Benchmark for MnCoP (Pnma)

Net moment
- calculated, optB86b-vdW: 0.899 μB/atom
- calculated, LDA: 0.933 μB/atom
- calculated, MS2: 1.009 μB/atom
- calculated, WC: 0.977 μB/atom
- calculated, PBE: 0.992 μB/atom
- calculated, PBEsol: 0.96 μB/atom
- calculated, PW91: 0.945 μB/atom
- calculated, r2SCAN+rVV10: 1.034 μB/atom
- calculated, r²SCAN: 1.033 μB/atom
- calculated, LDA (VWN): 0.928 μB/atom
- expt.: 1.01 μB (saturation moment per atom, powder, magnetization)
- expt.: 1 μB (saturation moment per atom, approximate)

Volume
- calculated, r²SCAN: 11.3 Å³/atom
- calculated, CHGNet 0.3.0 (machine-learned potential): 11.22 Å³/atom
- calculated, LDA: 10.43 Å³/atom
- calculated, PBE: 11.27 Å³/atom
- calculated, PBEsol: 10.83 Å³/atom
- calculated, SevenNet-l3i5 (machine-learned potential): 11.27 Å³/atom
- calculated, MACE-MPA-0 (machine-learned potential): 11.27 Å³/atom
- calculated, PET-OMat-S (machine-learned potential): 11.3 Å³/atom
- expt.: 11.63 Å³/atom (diffraction)
- expt.: 11.64 Å³/atom (diffraction)
- expt.: 11.68 Å³/atom (diffraction)